Nb3Se2 in I4/mmm
functional: rev-vdW-DF2
ΔEf: -0.62 eV atom⁻¹

HgS in P6_3mc, no. 186
functional: DFT (r2SCAN)
average volume per atom: 26.1 Å3/atom
observed: HgS (F-43m): volume 25.05 Å³/atom (diffraction)

beta-Ti3Au
functional: DFT (r2SCAN)
average volume per atom: 16.5 Å3/atom
observed: volume 16.54 Å³/atom (diffraction)

CoTeO4 in P2_1/c, no. 14
functional: DFT (r2SCAN)
mass per unit volume: 6.26 g/cm^3
energy relative to the most stable decomposition products: 12 meV atom⁻¹
cohesive energy of the solid: 4.19 eV atom⁻¹

HfTa3C2 in P-3m1, no. 164
functional: r2SCAN, Reuss's bound at 300 K
r2SCAN Reuss-averaged bulk modulus at 300 K: 227.9 GPa

Sn5Te6 in C2/m, no. 12, temperature: 300
functional: Boltzmann equation in r2SCAN
remark: without scattering by electrons; metallic, and in good metals electrons carry most of the heat; the lattice part leaves out scattering by electrons, so may be too high
κl,avg at T = 300 K (r²SCAN): 1.11 W/(m·K)
minimum principal component of κph(300 K) from the BTE at the r²SCAN level: 0.92 W/(m·K)
κL,max/κL,min at 300 K (r2SCAN, BTE): 1.53

Ag3Hg2In3Te8 in P-4, no. 81
functional: DFT (r2SCAN)
LTC in the direction of easiest heat flow at 300 K from the phonon Boltzmann equation at the r2SCAN level: 0.90 W/(m·K)

RbCO2N4 in P-1, no. 2
functional: a calculation of effective masses (r2SCAN on HSE06's structure, without spin-orbit coupling)
conduction-band density of states effective mass: 25.30 m_e
density of states effective mass of holes mdh: 12.30 m_e
average effective mass of holes: 17.26 m_e
smallest vertical gap to the next band up among states near the conduction band edge: 0.79 eV
m*e along the lightest axis: 45.67 m_e
energy separation between the CBM and the opposite-spin conduction band edge: 0.00 eV